Measurements on Fe0.5Ni0.5 (alloy, Fm-3m) find a saturation moment per atom of 1.69 μB (experimental value quoted from Swartzendruber et al.). With DFT-PBEsol, we obtain for L10 NiFe [P4/mmm] a magnetic moment per atom of 1.58 Bohr magnetons per atom.
Calculations on a neutral Mo-on-Nb antisite in NbMoS2Se2 [P-6m2] (24-atom cell) with r2SCAN+D3(BJ) yield a mean radial shift ⟨Δr⟩ of the defect's first neighbours (negative if inward) of -0.034 Å and a greatest distance moved by any host atom of 0.049 Å.
With PET-OMAD-S (machine-learned potential), we obtain for the (001) surface plane of Ti₃CN₂ [Immm, #71] (13.5 Å thick layer) an E_surf of 2.82 J/m².
Calculations on TiMoSi2 [Pmn21] with DFT (LDA) yield a density of states within about 0.2 eV of the Fermi energy of 0.527 states/eV per atom.
Calculations on LiGaC [F-43m] with PET-OMAD-S (machine-learned potential) yield a mean atomic volume of 10.0 Å³ per atom.
With DFT-PBEsol, we obtain for the (110) surface plane of rock salt titanium mononitride (17.8 Å thick layer) a mean NN distance of 2.061 Å, a slab thickness between the outermost nuclei of 16.29 Å and a shortest nearest-neighbor distance of 1.969 Å.
Calculations on a neutral Si vacancy (site 2 of 2) in GeSi₃O₈ [Cmmm, #65] (24-atom simulation cell, with respect to the elemental phases) with DFT-PBEsol yield a formation enthalpy of 14.21 eV.
Calculations on a neutral Se vacancy in HfSSe [P3m1, #156] (27-atom simulation cell, with respect to the elemental phases) with PET-OMat-S+D3(BJ) (machine-learned potential) yield a formation enthalpy of 3.12 eV.
Calculations on As incorporated on the Te sublattice in Li₂Cu₂SeTe [P4mm, #99] (1 out of 4) with DFT-PBEsol yield a substitutional energy of 0.33 eV.
Calculations on VPtNi [Imm2, #44] with MACE-MPA-0 (machine-learned potential) yield a K0 of 247 GPa.
With DFT-PBE, we obtain for the (0001) surface plane of A-type gadolinium(III) oxide (11.9 Å thick layer) a magnetic moment per atom of 2.80 Bohr magnetons per atom.
With DFT (r2SCAN), we obtain for Ti₆CN₅ [P2/m, #10] a unit cell dimension a of 5.213 Å, a b-axis lattice constant of 3.009 Å, a c lattice constant of 7.365 Å and a lattice parameter β (conventional cell) of 90.03 degrees.
With PBE+D3(BJ), we obtain for the (100) surface plane of Ga₄AlP₅ [I-4m2, #119] (7.7 Å thick layer) an electron affinity of 4.19 eV.
With DFT (r2SCAN), we obtain for Sn substituting for Si in ZnSiSb2 [R3m] (1 in 13) (remark: doubtful: it includes the strain energy of another functional's geometry) a substitutional energy of -0.54 eV.
With DFT (LDA), we obtain for the (100) surface plane of Ga₂AlP₃ [Imm2, #44] (5.8 Å thick layer) an ionization energy of 5.69 eV.
Calculations on a neutral H interstitial in VF2 [P42/mnm] (under +0.5% of biaxial strain in the (001) plane, 24-atom cell) with DFT-PBEsol yield a calculated width of the largest electronic gap close to EF of 0.459 eV and a calculated HOMO-LUMO energy gap ΔEHL of 0.459 eV.
Experimentally, CdCl2 (R-3m) has a band gap of 6.4 eV (single crystal, near-normal-incidence reflectance). Calculations on cadmium(II) chloride [P-4m2, #115] with PBE0@PBE yield a calculated direct band gap of 5.032 eV.
Calculations on Ta incorporated on the Th sublattice in ThGa₂ [P6/mmm, #191] (1 out of 8) with MACE-MPA-0 (machine-learned potential) yield a substitutional energy of 3.29 eV.
Calculations on a (10-10) film of Li₃LaBi₂ (≈12-Å-thick layer) with RPBE yield a calculated band gap of 0.00 eV.
With r2SCAN+rVV10, we obtain for In incorporated on the Sn sublattice in 1T-tin(IV) selenide (1 out of 9) (remark: doubtful) a cell spin magnetic moment of 0.500 μB and a maximum spin magnetic moment on a single atom of 0.060 μB.
Calculations on the (010) surface plane of orthorhombic chromium arsenide (7.2 Å thick layer) with DFT-PBE yield a mean NN distance of 2.465 Å, a slab thickness between the outermost nuclei of 5.818 Å and a shortest nearest-neighbor distance of 2.428 Å.
With MACE-MPA-0 (machine-learned potential), we obtain for SnC2Si9 [P3] a K0 of 67 GPa.
With DFT (LDA), we obtain for a neutral N vacancy in nitratine (sodium nitrate) [R-3c, #167] (40-atom simulation cell, with respect to the elemental phases) (remark: doubtful: it includes the strain energy of another functional's geometry) a formation enthalpy of 3.46 eV.
Calculations on the (001) surface plane of KNaTe [Pnma, #62] (18.8 Å thick layer) with DFT-PBE yield an E_surf of 0.27 J/m².